Calculated properties

r2SCAN+D4 predicts that a BiTe3(010) slab (Cmcm) has a work function Φ of 5.0 eV. r2SCAN+rVV10 gives OsTeS (P213) a K_0 of 167 GPa. HSE predicts that K4Li8Bi3Sb (Pm-3m) has a heat of formation of -0.5 eV atom⁻¹. r²SCAN gives Cs3RbSc12Hf8N24 (P-3m1) a volumetric mass density of 7.32 g/cc, a ΔE vs. competing phases of 22 meV/atom and an atomisation energy per atom of 6.35 eV atom⁻¹. r2SCAN+rVV10 gives an indium germanate(010) slab (P21/c) (remark: about 0.5 eV more on a face of like energy) a depth of the valence band maximum below the vacuum level in semilocal DFT of 8.19 eV and a semi-local DFT electron affinity (EA) of 5.53 eV. r2SCAN+rVV10 predicts that SiBCP (Pmm2) has a rigidity modulus of 184 GPa and a modulus of elasticity of 421 GPa. HSE predicts that magnesium tin nitride (P-4m2) has a calculated smallest valence-to-conduction band separation at the same k-point of 2.02 eV and a calculated electronic band gap E_g with SOC included of 2.01 eV. Measurements on MgSnN2 (alloy, Fm-3m) find a band gap of 2.3 eV. r²SCAN gives Zn2NHF2 (Cc) an average volume per atom of 13 Å^3/atom. r2SCAN+rVV10 gives Cu3Sn (P-3m1) a volumetric mass density of 7.90 g/cc, an atomisation energy per atom of 3.86 eV atom⁻¹ and a total DOS at the Fermi energy of 0.376 per eV per atom. In the lab, Cu3Sn (phase not stated) shows a density of 8.9 g/cm³ (298 K). r2SCAN+U predicts that v_O (q = 0) in lithium orthovanadate (I-42m) has a vacancy-induced change in total magnetic moment of 0.00 Bohr magnetons. r²SCAN gives the (1-23) surface of Mg11Cd6Zn12GeSe30 (P1) a surface energy of 0.4 J/m². r²SCAN predicts that LiGaGeO4 (R3) has a heat of formation of -2.1 eV atom⁻¹. r2SCAN+U+rVV10 predicts that Tl2Cu7Sn2O12 (C2/m) has a heat of formation of -1.0 eV atom⁻¹. r²SCAN predicts that Co2NbGa (Fm-3m) has a heat of formation of -0.3 eV atom⁻¹. revTPSS predicts that Co3Si (Fm-3m) has a volumetric mass density of 8.16 g/cc and a total DOS at the Fermi energy of 0.77 per eV per atom. r²SCAN predicts that LiCaPd (P4/nmm) has a calculated VBM–CBM gap of 0.0 eV.